Computed values

Task: estimate the DFT (r2SCAN) result for a neutral Lu monovacancy in Lu2Ge2O7 (lutetium pyrogermanate) [C2/m, monoclinic] (relative to the pure elements, supercell of 33 atoms).
Answer: energy of formation 15.9 eV

Task: estimate the DFT (PBEsol) result for SnCuBa [P4/nmm, tetragonal].
Answer: enthalpy of formation -0.4 eV/atom

Task: estimate the HSE12s result for a (11-20)-oriented surface of BiSnPt2 [P-6m2, hexagonal] (film 10.6 angstroms in thickness) (remark: doubtful).
Answer: DOS within ~0.2 eV of E_F 0.376 states/eV per atom

Q: What does DFT (r2SCAN) give for a (100)-oriented surface of AuPd2Zr [I4/mmm, tetragonal] (film 4.0 angstroms in thickness)?
A: The avg. NN distance r_NN is 2.752 Å, the distance between the top and bottom atomic planes of the slab is 2.482 Å and the shortest nearest-neighbor distance is 2.730 Å.

Task: estimate the DFT-LDA result for a neutral Mo-on-Pt antisite (next to 4 Mg and 8 Pt) in MgMoPt6 [P4/mmm] (32-atom cell, from the pure elements).
Answer: energy of formation 1.8 eV

Task: estimate the HISS result for an ultrathin sheet of SnW2S5Te [Cm, monoclinic] (thickness 1 layer) (remark: doubtful).
Answer: ionisation energy 6.4 eV

Q: What does mBEEF give for a (110)-oriented surface of GeSiC [I4_1md, tetragonal] (film 7.1 angstroms in thickness) (remark: doubtful: it includes the strain energy of another functional's geometry)?
A: The γ_surf is 1.3 J m⁻².

Task: estimate the rev-vdW-DF2 result for the (110) surface of CaZn [Pm-3m] (15.3 Å film).
Answer: DOS within ~0.2 eV of E_F 0.802 states/eV per atom

Q: What does DFT (PBEsol) give for a Re dopant on a Cu site in wurtz-stannite Cu2MgSiS4 (on 1 of 8 sublattice sites)?
A: The total spin moment m_s of the cell is 2 μB.

Task: estimate the DFT (PBEsol) result for a (110)-oriented slab of AlZn2La3 (thickness ≈ 13 Å, Ga substituted for the outermost Al).
Answer: WF 3.1 eV

Q: What does DFT (r2SCAN) give for the (010) surface of Sr3Al2Si2 [Immm] (4.8 Å film)?
A: The γ_surf is 0.8 J m⁻².

Task: estimate the DFT (r2SCAN) result for a (111)-oriented surface of Co (cobalt) [Fm-3m, cubic] (film 8.0 angstroms in thickness).
Answer: WF 5.1 eV
In experiments on Co (fcc, Fm-3m), the work function is 5 eV.

Task: estimate the PET-OMat-S (machine-learned potential) result for Pt2ScSi2 [P4/nmm, tetragonal].
Answer: Voigt–Reuss–Hill shear modulus 40.61 GPa, Young's modulus (Voigt–Reuss–Hill average) 112.2 GPa, C11 186.8 GPa, C12 120.4 GPa, C13 150.6 GPa and C33 233.7 GPa

Q: What does DFT (r2SCAN) give for a neutral Y monovacancy in GaY2Si2 [P4/mbm, tetragonal] (relative to the pure elements, supercell of 30 atoms) (remark: doubtful)?
A: The energy of formation is 3.5 eV.

Task: estimate the DFT (r2SCAN) result for rhombohedral vanadium sesquioxide.
Answer: cell volume per atom 10 Å^3/atom
When it is measured, the volume is 9.86 Å³/atom (diffraction).

Task: estimate the optB88-vdW result for W2MoGe3Si3 [Cm].
Answer: DOS within ~0.4 eV of E_F 0.189 states/eV per atom